First-principles data

| Compound | Space group | Case | Functional | Remark | Result | experiment |
|---|---|---|---|---|---|---|
| SrPtAs | P63/mmc | -3.6% uniaxial strain along [1-100] | WC | - | mean density of states in a window of roughly ±0.2 eV centred on E_F 0.595 states/eV per atom; strain energy 10.17 meV atom⁻¹; uniaxial stress σ (positive in tension) -3.866 GPa | - |
| rhombohedral Nb2LiNaSe6 | R32 | P = 3 GPa | PW91 | - | mean density of states in a window of roughly ±0.2 eV centred on E_F 0.197 states/eV per atom | - |
| rhombohedral Bi2Sb2Se3Te3 | R3m | under uniaxial strain of -2% in the [1-100] direction | SevenNet-l3i5+D3(BJ) (machine-learned potential) | - | strain energy 1.360 meV atom⁻¹; uniaxial stress σ (positive in tension) -0.721 GPa | - |
| rhombohedral Li2Br3 | R-3c | P = 6 GPa | LDA | - | mean density of states in a window of roughly ±0.2 eV centred on E_F 0.878 states/eV per atom | - |
| cubic RuMo7 | Im-3m | - | GGA-PBEsol | - | formation energy 0.1 eV per atom | - |
| orthorhombic ReMo2WS8 | Pmm2 | under uniaxial strain of +3% in the [100] direction | PBE+D3(BJ) | - | mean density of states in a window of roughly ±0.4 eV centred on E_F 0.261 states/eV per atom | - |
| rhombohedral Al3In2P2As3 | R3m | (11-20)-plane biaxial strain: -1% | RPBE | - | calculated electronic band gap 0.8 eV | - |
| trigonal GeSi2C2Sn | P3m1 | (0001)-plane biaxial strain: +0.75% | GGA-PBEsol | - | lattice parameter a 3.518 Å; unit cell dimension c 17.55 Å; D_calc 4.792 g/cc; ⟨d_NN⟩ 2.094 Å; minimum first-shell distance around C 1.886 Å; first-shell C bond distance (max.) 2.204 Å | - |
| AlBN2 | Cm | +4.5% uniaxial strain along [010], other dimensions held | GGA-PBEsol | doubtful | hole effective mass (harmonic mean over directions) 1.253 mₑ | - |
| orthorhombic HfZrPb2O6 | Pmm2 | - | GGA-PBEsol | - | formation energy -2.5 eV per atom | - |
| monoclinic ZnHg2Be | P21 | ε = -1.5% along [001], all other strain components zero | GGA-PBEsol | - | ⟨d_NN⟩ 2.426 Å; minimum first-shell distance around Be 2.356 Å; first-shell Be bond distance (max.) 2.563 Å | - |
| cubic AlMg3 | Pm-3m | - | AM05 | - | V/N 21 A^3/atom | - |
| rhombohedral PtSnZrSe6 | R3 | (0001)-plane biaxial strain: -0.8% | rev-vdW-DF2 | - | strain energy 0.962 meV atom⁻¹; mean in-plane stress σ_∥ (positive = tensile) -0.760 GPa | - |
| orthorhombic Al2GaAs3 | Imm2 | P = 1.5 GPa | GGA-PBEsol | - | V/N 22 A^3/atom | - |
| Ga2Al2AsSb3 | R3m | - | MACE-MPA-0 (machine-learned potential) | without LO-TO splitting | highest optical phonon frequency at Γ 324 cm^-1 | - |
| GeSnS2Se2 | - | 2D sheet, in-plane ε_xx = ε_yy = -2.4% | PBE+D3(BJ) | - | strain energy 13.88 meV atom⁻¹; average in-plane stress (tensile positive) -2.559 N/m | - |
| hexagonal Ce2BeAs2Te | P-6m2 | - | r²SCAN | - | magnetic moment 0.3 μB per atom | - |
| cubic WV6Sr4O16 | I-43m | - | PBE+U | - | lattice parameter a 10.18 Å | - |
| tetragonal Al4CuIr | P4/mmm | - | GGA-PBE | - | V/N 17 A^3/atom | - |
| orthorhombic Sn8CuPd | C222 | ε = +2.4% along [100], all other strain components zero | PBE+SOC | - | mean density of states in a window of roughly ±0.2 eV centred on E_F 0.414 states/eV per atom | - |
| In | Fm-3m | - | GGA-PBE | - | mean density of states in a window of roughly ±0.2 eV centred on E_F 0.485 states/eV per atom; Voigt–Reuss–Hill shear modulus 3.05 GPa; Young's modulus E in the Hill approximation 8.89 GPa; C11 35.61 GPa; C12 34.66 GPa; C44 8.03 GPa | In (A6, I4/mmm): shear modulus 3.68 GPa; In (I4/mmm): Young's modulus 10.49 GPa (293 K, annealed) |
| ilmenite SnCdO3 | R-3 | - | GGA-PBE | - | electron effective mass m* 0.14 mₑ | - |
| monoclinic SnGe3S4 | Pm | - | LDA | - | calculated electronic band gap 0.9 eV | Ge0.75Sn0.25S (Pnma): band gap 1.4 eV (nanostructure, diffuse reflectance) |
| rhombohedral SnBaPCl | R3m | in the unit cell of PbSnPCl | GGA-PBEsol | - | ⟨d_NN⟩ 2.835 Å; average distance from the Ba site to its 6 nearest neighbors 2.999 Å | - |